Computed values

aluminum antimonide (#216), uniaxial [110] strain of +2%, laterally clamped by PET-MAD-S 1.6 (machine-learned potential) (remark: without LO-TO splitting) → highest zone-center phonon frequency 302 cm-1; vs measured: unstrained AlSb (F-43m): highest zone-centre phonon = 319 cm⁻¹ (infrared reststrahlen reflectivity)
ScNaTe2 (#113), constrained to the ScAgTe2 lattice by DD-r2SCANH → theoretical band gap 1.34 eV; vs measured: unstrained ScNaTe2 (R-3m): band gap = 1.2 eV (powder, optical absorption)
BiSbSTe2 (#8), uniaxial [010] strain of +2%, laterally clamped by PET-OMAD-S+D3(BJ) (machine-learned potential) → lowest optical phonon at the zone centre (negative if imaginary) 35.98 cm⁻¹
Co4PdPt3 (#139) by PBEsol (remark: without LO-TO splitting) → highest zone-center phonon frequency 260 cm-1
YAu4Ag2 (#139) by WC → formation energy -0.37 eV/atom
Pd2AuSn (#225) by PBEsol → density of states within about 0.2 eV of the Fermi level 0.395 states/eV per atom, mean Fermi velocity 9.274 10⁵ m/s, elastic constant C11 165.8 GPa, elastic constant C12 166.7 GPa, elastic constant C44 63.49 GPa
Zr2SSeTe2 (Imm2) by MACE-MPA-0 (machine-learned potential) → formation energy -1.01 eV/atom
NbPtAl2 (#123), uniaxial [001] strain of -0.75% by HISS (remark: without LO-TO splitting) → highest zone-center phonon frequency 352 cm-1